DFT results

Within LDA, fluorite CeO2 is found to have a bulk modulus of 206 GPa. In the lab, it shows a bulk modulus of 220 GPa (powder, high-pressure synchrotron X-ray diffraction).
AlAsGa2Li2 (P3m1, trigonal) was studied in PET-OMAD-S (machine-learned potential), where its bulk modulus equals 52 GPa.
FeGa2Te4 (P-42m, tetragonal) was studied in PET-OMat-S (machine-learned potential) (remark: not the ground state), where its volume equals 31.1 Å³ per atom.
cubic perovskite CdCsF3 (Pm-3m, cubic) (under uniaxial strain of +2% in the [110] direction) was studied in PET-MAD-S 1.6+D3(BJ) (machine-learned potential), where its lowest optical phonon at the zone centre (negative if imaginary) equals 78.04 cm⁻¹.
Br2HfMnO2 (Pmm2, orthorhombic) (under uniaxial strain of +2.4% in the [010] direction) was studied in vdW-DF-C09, where its magnetic moment equals 0.00 μB per atom.
Al6AsP5 (P3m1, trigonal) (at a pressure of 1 GPa) was studied in HSE06@PBE, where its calculated band gap equals 1.96 eV.
Within PBE, CoAuIn2 (Cmmm) (+3% biaxial strain in the (100) plane) is found to have a lattice constant a of 5.427 Å, a lattice constant b of 9.906 Å, a lattice constant c of 9.554 Å, a density of 9.418 g/cm³, a mean distance to the nearest neighbour of 2.751 Å and a shortest distance from Au to its first shell of neighbours of 2.714 Å.
Cl3P3Pb2Zr2 (P-6m2, hexagonal) was studied in PBE (remark: without LO-TO splitting), where its highest zone-center phonon equals 315 cm⁻¹.
CaO3Ru (I4/mcm, tetragonal) (at the lattice parameters of SrRuO3) was studied in WC, where its density of states within about 0.2 eV of the Fermi level equals 0.652 states/eV per atom, its spin polarisation near the Fermi level equals -27.72 % and its largest spin moment on one atom equals 1.091 μB.
Within PBE, AlGa3In2Sb6 (P3m1, trigonal) is found to have a volume of 32.1 Å³ per atom.
Within MACE-MPA-0 (machine-learned potential), Au2SnTe4Zn (I-42m, tetragonal) (strained +2.25% in shear between [110] and [001]) is found to have an energy relative to the unstrained cell of 0.675 meV/atom and a shear stress of 0.294 GPa.
Within HSE06, a 2D form of Sc2Te3 (uniaxial ε = -1% along the shortest lattice translation) is found to have a calculated band gap of 1.24 eV.